BaZrO3 (space group I4/mcm), +4.5% shear strain between [100] and [001]; optPBE-vdW; calculated band gap 3.13 eV; vs observed: unstrained BaZrO3 (cubic perovskite, Pm-3m): band gap = 4.74 eV (UV-visible transmittance)
AlCaPt2Sn (space group P4/nmm, no. 129), -1% uniaxial strain along [110]; r²SCAN; volume 20.3 Å³/atom
BiBrClO4SbSr2 (space group Pm, no. 6), at 4 GPa; WC; volume 20.1 Å³/atom
Ga2Sb2Se3Te3 (space group Imm2, no. 44); HSE; calculated band gap 0.00 eV
N2RbV (space group Fd-3m, no. 227), on the lattice of CsVN2; GGA-PBEsol; bulk modulus 101 GPa
MoNbS4 (space group P-3m1, no. 164); DFT-LDA; density of states within about 0.4 eV of the Fermi level 0.366 states/eV per atom
AsP2SbSn2Zn2 (space group P1, no. 1); r²SCAN; volume 25.3 Å³/atom
AgSbSe2Zn (space group P2_1/m, no. 11); HSE; calculated smallest direct gap 1.007 eV
Ca2HgO2Br2 (space group C2/m); HSE; calculated smallest direct gap 4.607 eV
CoIr3 (space group Pm-3m, no. 221), +1.2% biaxial strain in the (001) plane; r²SCAN; density 19.47 g/cm³; mean distance to the nearest neighbour 2.666 Å; shortest distance from Ir to its first shell of neighbours 2.666 Å; longest distance from Ir to its first shell of neighbours 2.696 Å; strain normal to the (001) plane -1.027 %
CaCoNiPb2 (space group P4_2/mmc, no. 131); r²SCAN; reflectance at 589 nm 43.89 %; refractive index at 589 nm 2.954; extinction coefficient at 589 nm 2.329; refractive index at 193 nm 1.129; extinction coefficient at 193 nm 2.177
GaNi9Sc2 (space group P4/mmm, no. 123); MACE-MPA-0 (machine-learned potential); formation energy -0.37 eV/atom